Calculated properties

ZnTaNi₂ (P4/mmm, #123) / mBEEF / density of states N(E) averaged over approximately E_F ± 0.2 eV: 0.577 states/eV per atom / mean magnitude of the group velocity on the Fermi surface: 4.377 10⁵ m/s
Pd3Pb (Pm-3m) / PBEsol+DMFT / theoretical band-gap energy: 0.0 eV
In₃Al₂P₃Sb₂ (Imm2, #44) / r2SCAN / ρ: 4.534 g/cm³ / average nearest-neighbor distance: 2.552 Å / unit-cell parameter a: 4.243 Å / b: 4.243 Å / length of lattice vector c: 29.90 Å / mean bond length between the P site and its 4 nearest neighbours: 2.529 Å
LiGaSe₂ (lithium selenogallate) (Ibam, #72) / HSE06+D3 / theoretical direct band gap: 3.376 eV / hole conductivity effective mass (directional harmonic mean): 0.483 m₀; vs observed: LiGaSe2 (Pna21): band gap 3.3 eV (powder, diffuse reflectance)
Li2CdGeSe2Te2 (Fmm2) / r2SCAN / E_form: -0.7 eV/atom
Nb₃S₅Se (P3m1, #156) / LDA / density of states N(E) averaged over approximately E_F ± 0.2 eV: 0.959 states/eV per atom
Ag₇Ga₂ (P3̄m1, #164), +2% axial strain in the [0001] direction / r2SCAN (remark: doubtful) / E(ε) − E(0): 1.917 meV atom⁻¹
K₂VCl₅Br (I4mm, #107), using the Tl₂VCl₅Br cell parameters / r2SCAN / theoretical band-gap energy: 0.0 eV
LuSI (R3̄m, #166) / rev-vdW-DF2 / theoretical band-gap energy: 2.2 eV
Ni₂ZrTi (C2/m, #12) / r2SCAN / density of states N(E) averaged over approximately E_F ± 0.2 eV: 0.553 states/eV per atom
C₁₆H₄Cl₄N₄ (P1̄, #2) / rVV10 / mean atomic volume: 12 A^3/atom; vs observed: volume 12.89 Å³/atom (296 K, diffraction)
Mg₂In₂S₃Te₂ (P3̄m1, #164) / r2SCAN+D3(BJ) / mean atomic volume: 26 A^3/atom
MgPd6In (P4/mmm) / PET-OMAD-S (machine-learned potential) / bulk elastic modulus: 151 GPa
CaPdNi (Imma, #74) / SevenNet-0 (machine-learned potential) / lowest zone-center optical phonon frequency (negative if imaginary): 74.05 cm⁻¹
wurtzite zinc(II) sulfide (P6₃mc, #186), shear strain of +1.2% between the [11̄00] and [112̄0] directions / r2SCAN+D3(BJ) / average electron effective mass: 0.20 m₀; vs observed: unstrained ZnS (P63mc): electron mass 0.28 m_e (experimental value quoted from Madelung's 1992 compilation)
Zn2CdTe3 (Cmc21) / PBEsol (remark: without LO-TO splitting) / highest phonon wavenumber at q = 0 (without LO–TO splitting): 183 cm⁻¹